DFT results

GGA-PBEsol run on B2 NiAl, (110) face, slab thickness = 8.1 Å finished: E_vac − EF = 4.81 eV [measured: work function 4.81 eV (CsCl structure (B2), (110) face, photoemission low-energy cutoff)]
GGA-PBE run on HfPdSi (Pnma), (010) face, slab thickness = 9.7 Å finished: E_vac − EF = 4.38 eV
r2SCAN meta-GGA run on Li2PdAl (F-43m), (110) face, slab thickness = 4.3 Å finished: calculated electronic band gap = 0.00 eV
r²SCAN+rVV10 run on HfVS4 (P2/c), nanosheet, 2-layer-thick film finished: magnetic moment per atom = 0.17 μ_B/atom